At the r2SCAN+rVV10 level, KHg2RhCl8 (space group P-1) shows an electrons per atom (filled shells, K 3p) of 6.0, a band centre from the valence band top (filled shells, K 3p) of -12.32 eV, an electrons per atom (filled shells, Hg 5d) of 10, a band centre from the valence band top (filled shells, Hg 5d) of -5.81 eV, an electrons per atom (filled shells, Rh 4d) of 7.6 and a band centre from the valence band top (filled shells, Rh 4d) of -2.16 eV. According to DFT-r2SCAN, Ba2Fe2As2N (space group C2/m) has a mean electron mass of 1.40 m_e. At the r2SCAN+rVV10 level, Sn-119 Mossbauer data on Bi<sub>2</sub>SnS<sub>4</sub> (space group C2/m, monoclinic) shows a mean isomer shift against CaSnO3 or SnO2 of 3.88 mm/s. According to DFT-r2SCAN, Y4PtAg3 (space group Pmm2) has an interband ε2 (3 eV) of 6.2 and an interband ε2 (5 eV) of 5.3. At the DFT-r2SCAN level, xenotime-type LuPO<sub>4</sub> shows a bulk over shear modulus of 2.15, a longitudinal sound speed of 6.36 km/s, a transverse sound speed of 3.41 km/s, a mean sound speed of 3.80 km/s, a Debye temperature of 502 K and a minimum lattice thermal conductivity of 1.4 W/(m K). Measurements on LuPO4 (I41/amd) find a longitudinal speed of sound of 6.4 km/s (as a Hill average, from the elastic constants), a transverse speed of sound of 3.351 km/s (single crystal, Hill average of earlier measured single-crystal elastic constants), a mean speed of sound of 3.748 km/s (single crystal, Hill average of earlier measured single-crystal elastic constants) and a Debye temperature of 495 K (as a Hill average, from the elastic constants). According to DFT-r2SCAN, GaTiV<sub>3</sub>Se<sub>8</sub> (space group R3m, rhombohedral) has a field gradient Vzz (Ga) of 0.38 ×10²¹ V/m², a field gradient's asymmetry (Ga) of 0.00, a quadrupole coupling size (Ga) of 1.57 MHz, a highest NQR line (Ga) of 0.783 MHz, a field gradient Vzz (Ti) of 0.82 ×10²¹ V/m² and a field gradient's asymmetry (Ti) of 0.00. According to r2SCAN+U, LiMn(HPO<sub>4</sub>)<sub>2</sub> (space group P2<sub>1</sub>2<sub>1</sub>2, orthorhombic) has an electrons per atom (filled shells, Mn 3d) of 4.8, a band centre from the valence band top (filled shells, Mn 3d) of -3.73 eV, an electrons per atom (filled shells, H 1s) of 0.4, a band centre from the valence band top (filled shells, H 1s) of -8.25 eV, an electrons per atom (filled shells, P 3p) of 1.1 and a band centre from the valence band top (filled shells, P 3p) of -6.06 eV. At the DFT-r2SCAN level, ZrRh<sub>3</sub>Ga<sub>2</sub> (space group P-3m1, trigonal) shows a states at the Fermi level of 0.62 per eV per atom.